DFT results

r²SCAN gives Sn3Al4Ga6Mg3P16 (P-43n) a volume of 22.0 Å³/atom. r²SCAN+rVV10 gives Ti3C2Bi2 (R-3m) a volume of 16.9 Å³/atom. r²SCAN predicts that a (0001) slab of V2TiC2 (R-3m) has a surface energy of 2.70 J/m2. r²SCAN gives Au12Ba2Ge7 (P-3) a volume of 20.5 Å³/atom. HSE predicts that Sn3HfMg2I14 (P1) has a calculated band gap of 2.44 eV. r²SCAN predicts that TiGe2O6 (C2) has a volume of 15.0 Å³/atom. r²SCAN predicts that CsBa7Ir12O38 (P1) has a bulk modulus of 102 GPa. r²SCAN gives the H interstitial in Al2Pt2Si (P-3m1) a binding energy of one added H atom of -0.85 eV, a volume that one added H atom takes up of 20.0 Å³ and a change of the cell's net moment with one H atom added of 0.00 μB. r²SCAN predicts that CdIn2S4 (Imma) has a shear modulus of 24 GPa and a Young's modulus of 66 GPa. r²SCAN predicts that Hf4MgN5 (I4/m) (remark: 96% if the elements aren't told apart) has a share of the equilibrium shape on its main form of face of 63 %. r²SCAN gives a (112) slab of Al4Cu9Sr (I4/mcm) a surface energy of 1.53 J/m2. r²SCAN gives Ta6Ru6AsTe23 (Cm) a formation energy of -0.40 eV/atom. r²SCAN gives rhombohedral tungsten disulphide an electronic permittivity by r2SCAN of 10.61. Experiment gives it an electronic permittivity of 6.8 (3R, along c, from reflectance at 0.83 um, at liquid-nitrogen temperature). r²SCAN gives the He interstitial in In2Nb7C6 (R-3m) a binding energy of one added He atom of -2.22 eV, a volume that one added He atom takes up of 5.1 Å³ and a change of the cell's net moment with one He atom added of 0.00 μB. HSE gives SnPdBaSe4 (I4/mcm) a calculated least direct gap of 1.82 eV and a calculated band gap with spin-orbit coupling of 1.68 eV. r²SCAN gives CuNi2Si (Fm-3m) a density of 8.09 g/cm³, an energy above competing phases of 65 meV/atom, a cohesive energy of 4.80 eV/atom and a states at Fermi level of 0.49 per eV per atom. r²SCAN+rVV10 gives MoSeCl (P-1) a shear modulus of 22 GPa and a Young's modulus of 57 GPa. r²SCAN gives InRuSi2P5 (P1) a volume of 17.7 Å³/atom. r²SCAN gives TiPb9O11 (P4) an electronic permittivity by r2SCAN of 6.16. r²SCANh predicts that YAlO3 (Pbcm) has a static dielectric constant of 24.9. When YAlO3 (Pnma) is measured, the static permittivity is 15.7 (at microwave frequency). HSE gives SrNiO3 (Pnma) a calculated least direct gap of 3.32 eV. r²SCAN+U gives molybdenum(VI) oxide (MoO3) (P2_12_12_1) a calculated least direct gap of 3.19 eV. In the lab, MoO3 (orthorhombic alpha-MoO3, Pnma) shows a smallest direct gap of 3.2 eV (nanostructure, diffuse reflectance spectroscopy). r²SCAN predicts that chalcopyrite CuBS2 has an electronic permittivity by r2SCAN of 7.78. r²SCAN predicts that AlInO3 (C2/c) has a formation energy of -2.55 eV/atom.